First-principles data

Crystal; Space group; System; Theory; Remark; Result; experimental value
rhombohedral BFO; R3c; -3% (0001) biaxial strain; r²SCAN; -; "largest on-site spin moment 3.851 μB; E(ε) − E(0) 23.30 meV per atom; average of the two in-plane principal stresses (tension taken as positive) -10.39 GPa"; unstrained BiFeO3 (perovskite, R3c): ordered moment 3.7 μB (for Fe, neutron diffraction)
HfVSe3Te; P3m1; -; HSE06+D3(BJ); -; largest on-site spin moment 1.502 μB; -
VInSbF6; P3; +1% (0001) biaxial strain; rVV10; -; "largest on-site spin moment 2.284 μB; E(ε) − E(0) 0.770 meV per atom; average of the two in-plane principal stresses (tension taken as positive) 0.749 GPa"; -
NiGa2S4; C2/m; -3% uniaxial strain along [010]; OFR2; -; largest on-site spin moment 1.257 μB; -
Cs2MoOBr5; I4mm; -3% (001) biaxial strain; GGA-PBEsol; -; "largest on-site spin moment 0.431 μB; E(ε) − E(0) 3.444 meV per atom; average of the two in-plane principal stresses (tension taken as positive) -0.618 GPa"; -
TiV3O6; R3; -; HSE06; -; "largest on-site spin moment 2.115 μB; energy of mixing ΔE_mix (reference states: V2O3 and Ti2O3, both in space group R-3c) -27.18 meV per atom"; -
Ni2Ag3; R-3m; -; LDA; doubtful; largest on-site spin moment 0.232 μB; -
Cs2PbMnBr6; P-3m1; -; r2SCANh; -; largest on-site spin moment 4.562 μB; -
Cs2NiPdCoS4; C2/m; -; r2SCAN+rVV10; -; "largest on-site spin moment 1.087 μB; energy of mixing ΔE_mix (reference states: Cs2Pd2CoS4 and Cs2Ni2CoS4, both in space group Fmmm) -1.362 meV per atom"; -
Sr2Mn2OSe2F2; I4/mmm; at a pressure of 12 GPa; HSE12s; -; largest on-site spin moment 4.532 μB; -
CsFeF6; R-3m; on the lattice of CsOsF6; WC; -; largest on-site spin moment 2.353 μB; -
FrCoF6; R-3; -; r²SCAN; -; largest on-site spin moment 1.464 μB; -
Ni2Ge3O8; C2/m; -; LDA+U+SOC; -; "largest on-site spin moment 1.777 μB; largest absolute orbital contribution to an atom's magnetic moment 0.262 μB"; -
Sr2CoZnO2Se2; P3m1; -0.5% uniaxial deformation along [11-20]; GGA-PBEsol; "not the ground state; doubtful: the k-mesh, or the interpolation on it, may be too coarse"; largest on-site spin moment 2.108 μB; -
Tl2MnSnS4; I-42m; -; N12; -; largest on-site spin moment 4.079 μB; -
Li3CeBi2; P-3m1; -; r2SCAN+SOC; -; "largest on-site spin moment 1.011 μB; largest absolute orbital contribution to an atom's magnetic moment 0.226 μB"; -
ScV3O4Cl4; Fmm2; -; HSE06+D3(BJ); -; largest on-site spin moment 1.657 μB; -
sodium manganese trichloride; R-3; +3% (11-20) biaxial strain; optB86b-vdW; -; largest on-site spin moment 4.443 μB; -
CoGe2I6; C2/m; -; SCAN+rVV10; doubtful: the run may have ended in a false, metastable or unconverged electronic or spin state; largest on-site spin moment 2.375 μB; -
cubic manganese hexafluorozirconate; -; (001) plane strained biaxially by +1%, remaining dimensions unchanged; PBE0; -; "largest on-site spin moment 4.489 μB; E(ε) − E(0) 2.018 meV per atom; average of the two in-plane principal stresses (tension taken as positive) 1.778 GPa"; -
Ba2RuBO6; Fm-3m; -; rSCAN; not the ground state; largest on-site spin moment 1.799 μB; -
CsGdO2; P63/mmc; -; HSE06; -; largest on-site spin moment 6.948 μB; -
MnIn2S2Se2; P1; -; vdW-DF-cx+U; -; largest on-site spin moment 4.550 μB; -
CuCrO2; Cmcm; -; optB86b-vdW+U+SOC; -; "largest on-site spin moment 2.849 μB; largest absolute orbital contribution to an atom's magnetic moment 0.034 μB"; CuCrO2 (R-3m): ordered moment 2.8 μB (for Cr, give or take 0.2, the largest moment of an elliptical helix, at 5 K, by neutron diffraction, on a single crystal)
CrTiSi3C5; P3m1; (0001) plane strained biaxially by +1%, remaining dimensions unchanged; HSE06; -; "largest on-site spin moment 2.135 μB; E(ε) − E(0) 3.495 meV per atom; average of the two in-plane principal stresses (tension taken as positive) 4.978 GPa"; -
MgNiO2; P4/mmm; -; r2SCAN+rVV10; -; largest on-site spin moment 1.701 μB; -
Ba2OsBiO6; R-3; -0.75% uniaxial strain along [1-100]; r2SCAN+D3(BJ); not the ground state; largest on-site spin moment 1.624 μB; -
LiSrCuCl5F; P1; -; HISS; -; "largest on-site spin moment 0.948 μB; energy of mixing ΔE_mix (reference states: LiSrCuF6 and LiSrCuCl6, both in space group P312) 0.591 meV per atom"; -
Gd4O4SeS; C2/m; -; RS-DDH; -; largest on-site spin moment 6.929 μB; -
TiVS4; P2/m; on the lattice of HfVS4; HSE06+D3(BJ); -; largest on-site spin moment 1.064 μB; -
MgVO2; C2/m; -; GGA-PBEsol; -; "largest on-site spin moment 2.163 μB; arithmetic mean of the Voigt and Reuss shear moduli 109.5 GPa; Young's modulus (Voigt–Reuss–Hill average) 268.9 GPa; Poisson's ratio (Voigt–Reuss–Hill average) 0.227; longitudinal sound speed in the polycrystalline material 8.047 km/s; transverse elastic wave velocity in the polycrystal 4.780 km/s"; -
RbIrF6; R-3m; -; mTASK; -; largest on-site spin moment 1.436 μB; -